Simulation summary

| crystal | space group | system | functional | computed bandgap energy [eV] | experimental value |
|---|---|---|---|---|---|
| Pb2HfSnSe6 | P4/mmm | at 2.5 GPa | PBE | 0.00 | - |
| trigonal NiCuAl₃ | P3m1 | - | BLYP | 0.00 | - |
| Cd2SSe | - | sheet | HSE06@PBE | 0.88 | - |
| orthorhombic SiO₂ (silicon(IV) oxide) | C222₁ | - | HSE06 | 7.51 | SiO2 (amorphous, fused silica): band gap 8.9 eV |
| orthorhombic TaNbO₅ | Pmm2 | +1% strain along [001], no Poisson relaxation | PBE | 1.50 | - |
| monoclinic ordered CdS₀.₂₅Se₀.₇₅ | Cm | - | RPBE | 0.78 | - |
| Ag2AuAsCl6 | Fm-3m | on the lattice of K2AuAsCl6 | PBEsol | 0.00 | - |
| monoclinic Ba₂LaTaO₆ | C2/m | biaxially strained by +2% in the (001) plane | HSE06@PBE | 5.34 | - |
| rhombohedral Cs₂O (dicesium oxide) | R3̄m | -3% uniaxial strain parallel to [11̄00] | PBEsol | 0.56 | unstrained Cs2O (R-3m): band gap 1.65 eV (powder, 4.2 K, optical absorption) |
| Ca4CI4 | I4/mmm | - | SCAN | 0.30 | - |
| tetragonal SrLaInO₄ | I4mm | - | GW (G₀W₀@PBE) | 4.43 | - |
| SnGe2SiO8 | Pmmm | - | PBE | 1.27 | - |